Simulation summary

With HSE06+D3(BJ), we obtain for C12H14Cl4N4O2Pt (space group P-1) (at 6 GPa) a computed VBM–CBM gap of 2.66 eV. With r2SCAN, we obtain for orthorhombic Ag1 Au2 Cu1 Sn2 (space group No. 71) (+2% [100] uniaxial strain, lateral dimensions fixed) a mean distance to the closest neighbouring atom of 2.763 angstrom, a shortest Cu–neighbor distance in the first coordination shell of 2.766 angstrom and a longest Cu–X distance (X = first-shell neighbor) of 3.030 angstrom. With r2SCAN, we obtain for orthorhombic Mo1 O12 W3 (space group No. 25) (under biaxial strain of +1% in the (010) plane) (remark: doubtful) an orientationally averaged effective hole mass (harmonic average) of 1.609 m₀. Calculations on Lu2YAlO6 (space group R-3) with MS2 yield a CBM effective mass of 0.44 m₀. Calculations on trigonal Cs2 O6 Pd1 Te1 (space group No. 164) with B3LYP yield a computed VBM–CBM gap of 3.93 eV. Calculations on trigonal Br1 H1 I1 Y1 (space group No. 164) with r²SCAN+D3(BJ) yield a c13 of 6.51 GPa, a c33 of 29.86 GPa, a c44 of 6.30 GPa and a VRH Poisson's ratio of 0.247. Calculations on fergusonite YNbO4 (under biaxial strain of -1.5% in the (010) plane) with HSE06 yield a volume of 12.0 Å³ per atom. When unstrained YNbO4 (C2/c) is measured, the volume is 12.36 Å³/atom (diffraction). With GW (G₀W₀@r²SCAN), we obtain for triclinic C5H6N2S5 (space group No. 2) a computed min. direct gap of 2.864 eV.